Sn3SiO8 [Cmmm] by r2SCANh -> calculated energy band gap 2.98 eV
InGaZnO4 [R3m], at 5 GPa by HSE06 -> calculated energy band gap 3.14 eV; vs experiment: InGaZnO4 (R-3m) at ambient pressure: band gap 3.27 eV (powder, optical gap)
Sr3PbSe4 [P4/mmm] by PBEsol -> calculated energy band gap 1.19 eV
In3Al3Ru4Mn2 [I4/mmm] by HSE06 -> calculated energy band gap 0.00 eV
InHf5N4 [Pm] by rVV10 -> calculated energy band gap 0.00 eV
MoWSnS6 [Cm], +2% uniaxial strain along [010] by mBJ -> calculated energy band gap 0.57 eV
Mg2Na2Si2O7 [P-31m] by r²SCAN -> calculated energy band gap 4.91 eV
SnB2TiO6 [R-3], -1.6% biaxial strain in the (11-20) plane by HSE06 -> calculated energy band gap 2.99 eV
Sc4PAs3 [Cmmm], -3% uniaxial strain along [010] by HSE06 -> calculated energy band gap 0.00 eV
Ga3Ca3Ge2SbO14 [P321], on the lattice of Sr3Ga3Ge2SbO14 by HSE06 -> calculated energy band gap 4.70 eV
Cd4ZnS3Te2 [P1] by DD-r2SCANH+SOC -> calculated energy band gap 2.00 eV
TiZrSnS6 [Cm] by DD-RSH-CAM -> calculated energy band gap 1.42 eV
TiYNO2 [I212121] by AM05 -> calculated energy band gap 1.35 eV
TeO3 (tellurium trioxide) [R-3c], +1.6% uniaxial strain along [0001] by GW (G0W0@HSE06) -> calculated energy band gap 3.76 eV; vs experiment: unstrained TeO3 (R-3c): optical gap 3.1 eV (at an unstated temperature, by diffuse reflectance)
NbTaTi2Ge2 [P-4m2], on the lattice of Sc2TaNbGe2 by optB86b-vdW -> calculated energy band gap 0.00 eV
MgSiF6 (magnesium silicofluoride) [Fm-3m] by DD-PBE0 -> calculated energy band gap 14.35 eV
TiSi2C3 [P63mc] by HSE06 -> calculated energy band gap 1.88 eV
NaCuSe [Cmcm], at 2 GPa by DD-PBE0 -> calculated energy band gap 2.55 eV
AlGa5P4As2 [Pmm2] by HSE06 -> calculated energy band gap 1.93 eV
CuAgNa2Te2 [P-6m2] by evGW@r2SCAN -> calculated energy band gap 1.28 eV
Na2HgSiTe4 [I-42m] by vdW-DF3-opt2 -> calculated energy band gap 0.19 eV
InAl3As4 [I-42m] by HSE06 -> calculated energy band gap 2.14 eV
Ge2SeS [Pmc21] by QSGW -> calculated energy band gap 1.51 eV; vs experiment: Ge2SeS (alloy, Pnma): band gap 1.38 eV (polarised absorption and photoreflectance)
PbO2 (lead(IV) oxide) [I4/m], -4.5% uniaxial strain along [110], other dimensions held by HSE06 -> calculated energy band gap 1.64 eV; vs experiment: unstrained PbO2 (β, P42/mnm): optical gap 1.7 eV
LiSe [P-1] by BEEF-vdW -> calculated energy band gap 0.80 eV
In6NP5 [P3m1] by r²SCAN -> calculated energy band gap 0.00 eV
HgCN2 (mercury(II) cyanamide) [P21/c] by HSE06 -> calculated energy band gap 3.21 eV
ZnMgO2 [P4/mmm], 1 + 1 superlattice by GW (G0W0@HSE06) -> calculated energy band gap 4.33 eV; vs experiment: ZnMgO2 (alloy, P63mc): band gap 4.5 eV (film)
AlAg [Pm] by r2SCAN+SOC -> calculated energy band gap 0.00 eV
Pb2Rh [I4/mcm], on the lattice of RhSn2 by MS-B86bl -> calculated energy band gap 0.00 eV; vs experiment: unstrained Pb2Rh (C16, I4/mcm): band gap 0 eV (a metal, no gap)
Sn3ZrS6Se2 [R-3m], on the lattice of TiSn3S6Se2 by evGW0@r2SCAN -> calculated energy band gap 1.34 eV
Mo3HfN4 [Pm-3m] by PBEsol+SOC -> calculated energy band gap 0.00 eV